Crystal, Symmetry, System, Theory, Result, expt.
TiPt2S2Se4, P3m1, at 4 GPa, r2SCAN+D3(BJ), dilatation ΔV/V -9.004 %, -
orthorhombic zinc germanium nitride, #33, -, r2SCAN meta-GGA, volume per atom 11 A^3/atom, volume 11.40 Å³/atom (diffraction)
LiBrF2, #194, -, r2SCAN+D3(BJ), harmonic mean of the directional hole effective masses 0.937 m0, -
Mn2RhGe, P4/mmm, -, DFT (PBEsol), isotropic aggregate VP 5.841 km s⁻¹; isotropic aggregate VS 3.057 km s⁻¹; Debye temperature from elastic constants 435.9 K, -